Simulation summary

ordered Cs0.5K0.5HI2 in I422, No. 97, at 1.5 GPa / HSE06 / theoretical smallest direct gap: 4.758 eV
ordered In0.5Al0.5N in R-3m, No. 166, +1.2% biaxial strain in the (0001) plane / PBEsol / volume: 10.6 Å³ per atom
ZnSe in Cm / r2SCAN / theoretical band gap: 1.90 eV [observed: ZnSe (F-43m): band gap 2.69 eV (bulk, UV-Vis absorption)]
TiZr2Zn3 in P4/mmm / PET-OMat-S (machine-learned potential) / volume: 17.6 Å³ per atom
ordered Cs0.25Rb0.25K0.5I in P2/m, No. 10 / DSH / theoretical band gap: 6.56 eV
Cu2CdSiS4 in Pmn21, No. 31, -0.75% uniaxial strain along [010] / PBEsol (remark: without LO-TO splitting) / top optical phonon: 513 cm⁻¹
Mg3Rh2Cu in P4/mmm, No. 123 / PBEsol / density of states within about 0.2 eV of the Fermi level: 0.341 states/eV per atom / shear modulus (Hill average): 53.27 GPa / Young's modulus (Hill average): 137.1 GPa / elastic constant C11: 147.9 GPa / elastic constant C12: 95.71 GPa / elastic constant C13: 77.52 GPa
Sr3Mg2CoO6 in C2 / PBEsol / theoretical band gap: 0.27 eV
FeCu2Al4 in I4/mmm, No. 139 / PET-OMat-S (machine-learned potential) (remark: without LO-TO splitting) / top optical phonon: 378 cm⁻¹
Mg2Y in P6/mmm, No. 191 / PBEsol / elastic constant C13: 18.05 GPa / elastic constant C33: 69.72 GPa / elastic constant C44: 14.63 GPa / Drude plasma energy (mean over directions): 4.396 eV / Drude plasma energy (in the basal plane): 3.896 eV / Drude plasma energy (along c): 5.255 eV
MgAu2GeO4 in I-4, No. 82, on the lattice of MgAg2GeO4 / r2SCAN / mean distance to the nearest neighbour: 1.936 Å / mean distance from the Au site to its 4 nearest neighbours: 2.396 Å
HfS2BrCl in P1, No. 1 / r²SCAN+D3(BJ) / volume: 24.9 Å³ per atom
Fe3Sn2Pb in P-6m2, No. 187 / r²SCAN+rVV10 / density of states within about 0.2 eV of the Fermi level: 0.494 states/eV per atom / spin polarisation near the Fermi level: -12.47 % / largest spin moment on one atom: 2.688 μB
BaPt2As in I-42d, No. 122 / r²SCAN+SOC / volume: 27.5 Å³ per atom
Sr2AuO4 in I4/mmm / HSE06 / bulk modulus: 122 GPa
BaSbO3 in R-3, No. 148, -2.25% biaxial strain in the (11-20) plane / PBEsol (remark: without LO-TO splitting) / top optical phonon: 589 cm⁻¹ [observed: unstrained BaSbO3 (breathing-distorted cubic perovskite, Fm-3m): highest zone-centre phonon 672 cm⁻¹ (powder, Raman scattering)]